Q: What does PBEsol give for MnFe2Co4Ni5 in #47 (at 4 GPa)?
A: The magnetic moment is 1.29 μ_B/atom.

Q: What does PBEsol give for CaZnO2 in R-3m?
A: The bulk elastic modulus is 144 GPa.

Task: estimate the PBE+U result for Ir3CrO6 in #65.
Answer: maximum local spin moment 3.750 Bohr magnetons

Q: What does PBEsol give for BaSrHfTiO6 in #25 (-4.5% biaxial strain in the (001) plane, other dimensions held)?
A: The theoretical band gap is 2.82 eV.

Task: estimate the PBEsol result for MgZrBi2 in R-3m (-1% uniaxial strain along [0001]).
Answer: volume per atom 26.8 Å³/atom

Q: What does rev-vdW-DF2 give for W2NbReS8 in #156?
A: The density of states within about 0.4 eV of the Fermi energy is 0.380 states/eV per atom, the spin polarization near E_F is 3.34 % and the maximum local spin moment is 0.149 Bohr magnetons.

Q: What does PBEsol give for Hf3ZrO8 in I-42m (+2% uniaxial strain along [001], other dimensions held)?
A: The theoretical direct band gap is 4.497 eV.

Task: estimate the HSE06@PBE result for polar orthorhombic ZrO2 (+0.5% biaxial strain in the (001) plane).
Answer: theoretical direct band gap 6.088 eV
Measurements on unstrained ZrO2 (monoclinic, P21/c) find a smallest direct gap of 5.3 eV (electron energy loss spectroscopy).